| Formula | Space group | System | Functional | Remark | Theoretical band gap [eV] | lab value |
|---|---|---|---|---|---|---|
| YTl2BiSeS3 | Pm | - | M11 | - | 5.6 | - |
| In3SiCN3 | Pm | - | BLYP | - | 0.9 | - |
| CsCl-type RuSi | Pm$\bar{3}$m | applied [110]–[001] shear of +3.38% | HSE | - | 0.0 | unstrained RuSi (P213): band gap = 0.26 eV (electrical transport) |
| Cd2Be3S2Te3 | R3m | - | WC | doubtful: the gap is so narrow that the bands may be crossed or inverted | 0.1 | - |
| ZrZn | Pnma | - | HSE | - | 0.0 | - |
| Ca3ZnO4 | Cmmm | -1.6% uniaxial strain along [001] | GGA-PBEsol | - | 3.0 | - |
| Ca$_2$Cu$_2$Ga | C2/m | - | HSE | - | 0.0 | - |
| SnGe | Imm2 | - | MS2 | - | 0.0 | - |
| scheelite-type LuVO$_4$ | - | at p = 10 GPa | HSE | - | 4.4 | LuVO4 (I41/amd) at ambient pressure: band gap = 3.8 eV (single crystal) |
| BaSiN$_2$ | I$\bar{4}$2d | - | r²SCAN | - | 2.6 | BaSiN2 (Cmce): optical gap = 4.1 eV (roughly, at an unstated temperature) |
| anatase (TiO$_2$) | - | under uniaxial strain of +0.5% in the [110] direction | GGA-PBEsol | - | 2.1 | unstrained TiO2 (anatase, I41/amd): band gap = 3.2 eV |
| Li2InAlSe4 | I-4 | - | optB86b-vdW | - | 2.2 | - |
| trigonal Se | - | applied [0001]–[1$\bar{1}$00] shear of +3.38% | HSE06+D3(BJ) | - | 1.4 | unstrained Se (hexagonal, P3121): band gap = 1.77 eV |
| InGa$_5$Sb$_6$ | R3 | biaxial ε$_∥$ = -2%, (0001) plane | r²SCAN0 | - | 1.5 | - |
| Au$_3$NbTe$_4$ | P$\bar{4}$3m | biaxial ε$_∥$ = -3%, (110) plane | r²SCAN | - | 1.0 | - |
| PdCo8 | I4/mmm | +2% biaxial strain in the (001) plane | optB88-vdW | - | 0.0 | - |
| NiAs-type AlP | P63/mmc | at 2 GPa | HSE12s | - | 0.0 | AlP (zincblende, F-43m) at ambient pressure: band gap = 2.45 eV (298 K, indirect) |
| CdZn$_5$O$_6$ | P3m1 | - | DD-PBE0 | - | 1.9 | - |
| PbSnSSe | P2/m | -0.8% biaxial strain in the (010) plane | HSEsol+SOC | - | 0.3 | - |
| K$_2$SrCd$_2$S$_4$ | C2/m | - | SG4 | - | 1.7 | - |
| HfSeH$_2$ | R3m | biaxial ε$_∥$ = -2.25%, (0001) plane | GW (G0W0 from HSE06) | - | 1.3 | - |
| karelianite (V$_2$O$_3$) | - | -3.6% (10$\bar{1}$0) biaxial strain, out-of-plane dimension fixed | HSEsol | doubtful | 0.5 | unstrained V2O3 (phase not stated): band gap = 0.66 eV (70 K) |
| Hf2Ti2O | P4/mmm | on the lattice of Hf2Zr2O | HSE | - | 0.0 | - |
| BeCu$_2$BrCl$_3$ | Cm | biaxial ε$_∥$ = -1.6%, (010) plane | RS-DDH | - | 4.9 | - |
| V$_4$TiO$_8$ | C2/m | cell parameters taken from Al$_4$TiO$_8$ | r²SCAN | doubtful: the gap is so narrow that the bands may be crossed or inverted | 0.0 | - |
| Zr$_8$AgAuGa$_2$ | P422 | - | r²SCAN | - | 0.0 | - |
| MgCd$_2$Cl$_6$ | C2/m | - | HSE06+D3(BJ) | - | 5.2 | - |
| SrAl$_2$O$_4$ | Pnma | - | HSE | - | 6.2 | SrAl2O4 (P21): band gap = 6.5 eV |
| Sc2As | P-62m | - | LAK | - | 0.0 | - |
| AgCu | P4/nmm | - | r²SCAN | - | 0.0 | - |
| Bi$_2$O$_2$S | C2/c | - | GGA-PBEsol | - | 1.2 | - |
| B$_7$N$_5$P$_2$ | I$\bar{4}$m2 | at p = 20 GPa | CAM-B3LYP | doubtful: the k-mesh, or the interpolation on it, may be too coarse | 6.8 | - |